First-principles data

1. Föppl-structure dilithium peroxide, (11-20) slab, 7.9 Å film: HSE06@PBE VBM depth below vacuum 5.92 eV
2. calcium magnesium silicide (CaMgSi), (010)-oriented film, about 9 Å thick: r2SCAN+rVV10 VBM depth below vacuum 3.43 eV
3. SnPtS4 (space group Imma), (110) surface, 7.6 Å film: PBE0@PBE VBM depth below vacuum 6.79 eV
4. Ca4P2O (space group I4/mmm, no. 139), (100) slab, 11.3 Å film: r2SCAN+rVV10 VBM depth below vacuum 3.00 eV
5. Cs2NaScF6 (space group Fm-3m), (110) surface, 9.1 Å film: DFT-PBE VBM depth below vacuum 7.41 eV
6. NaBaP (sodium barium phosphide) (space group P-62m, no. 189), (10-10) slab, 13.6 Å film: PW91 VBM depth below vacuum 1.72 eV
7. Mo4Se5S3 (space group Cm), sheet, 2 layers: DFT (LDA) (remark: doubtful) VBM depth below vacuum 5.41 eV
8. ordered SnSe0.5S1.5 (space group P-3m1, no. 164), isolated sheet, 3 layers: vdW-DF-cx VBM depth below vacuum 6.41 eV
9. orthorhombic magnesium silicon nitride, (100) slab, 10.6 Å film: PBE0@PBE VBM depth below vacuum 6.11 eV
10. wurtzite boron monophosphide (space group P63mc, no. 186), (10-10) slab, 11.0 Å film: HSE06+D3(BJ) VBM depth below vacuum 5.43 eV
11. 3R-molybdenum(IV) selenide (space group R3m, no. 160), isolated sheet, 2 layers: PBE+D3(BJ) (remark: doubtful) VBM depth below vacuum 5.05 eV
12. ferroelectric sodium nitrite, (100) slab, 7.1 Å film: PBE+D2 VBM depth below vacuum 5.53 eV
13. magnesium monoxide (MgO), (001)-oriented film, about 8 Å thick, with Cd for the outermost Mg: PBE+D3 VBM depth below vacuum 2.77 eV
14. rutile GeO2 (space group P42/mnm), (100) surface, 11.1 Å film: HSE06@PBE VBM depth below vacuum 9.77 eV
15. In2SeS (space group Cm), sheet, 2 layers: PBE+D3 (remark: doubtful) VBM depth below vacuum 5.61 eV
16. antifluorite dipotassium selenide, (111) slab, 17.2 Å film: PBE+D3 VBM depth below vacuum 3.35 eV
17. ordered W0.5Mo0.5Se2 (space group Pmmn, no. 59), isolated sheet, 4 layers: PBE+D3(BJ) VBM depth below vacuum 4.89 eV
18. ordered Hf0.5Ti0.5O2 (space group Pmn21, no. 31), (100) slab, 5.8 Å film: DFT-PBE VBM depth below vacuum 7.68 eV
19. Ge5SiAsP5, neutral As antisite on the P site (As_P) (site 3 of 5) in a sheet, 36-atom cell: PBE0@PBE (remark: doubtful) VBM depth below vacuum 6.36 eV
20. chalcopyrite CGSe (space group I-42d, no. 122), (110) slab, 4.0 Å film: DFT-PBEsol VBM depth below vacuum 5.61 eV
21. W2MoS3Se3, I substituting for Se (site 3 of 3) in a sheet, 11.1% I: DFT-PBE (remark: doubtful) VBM depth below vacuum 3.99 eV
22. Th-Pd-Sn compound ThPdSn (space group F-43m, no. 216), (110) slab, 9.5 Å film: DFT-PBEsol VBM depth below vacuum 3.47 eV
23. In6SbAs2P3 (space group P31m, no. 157), (10-10) slab, 13.0 Å film: revPBE+D3(BJ) VBM depth below vacuum 4.76 eV
24. Pb6S5Se (space group C2/m), (100) surface, 19.2 Å film: DFT-PBE VBM depth below vacuum 4.28 eV
25. Ba2CaF6 (barium calcium fluoride) (space group P-3m1, no. 164), (11-20) slab, 4.2 Å film: DFT-PBEsol VBM depth below vacuum 6.86 eV
26. GeSiO4 (space group Pc), (010) surface, 21.2 Å film: DFT-PBEsol VBM depth below vacuum 7.97 eV
27. tin(II) oxide (SnO) (space group Pnma, no. 62), isolated sheet, 4 layers: optB88-vdW VBM depth below vacuum 5.04 eV [lab value: SnO (P4/nmm): ionisation energy = 4.65 eV (film, p-type, measured in air, photoelectron spectroscopy in air)]
28. bronze-phase titanium(IV) oxide, (001) slab, 12.7 Å film: HSE03 VBM depth below vacuum 7.79 eV [lab value: TiO2 (P42/mnm): ionisation energy = 7.57 eV (single crystal, (001) face, UPS work function plus XPS valence-band edge)]
29. Cu3AlIn2O6 (copper aluminum indium oxide) (space group C2/m, no. 12), (010) slab, 9.5 Å film: DFT-PBEsol VBM depth below vacuum 4.21 eV
30. WMoS3Se (space group Pm), sheet, 2 layers: HSEsol (remark: doubtful) VBM depth below vacuum 6.08 eV
31. CuPt-ordered Ga0.5Al0.5As (space group R3m, no. 160), (11-20) slab, 4.0 Å film: DFT-PBEsol VBM depth below vacuum 5.46 eV
32. c-boron nitride, (110) slab, 11.5 Å film: DFT-PBEsol VBM depth below vacuum 6.70 eV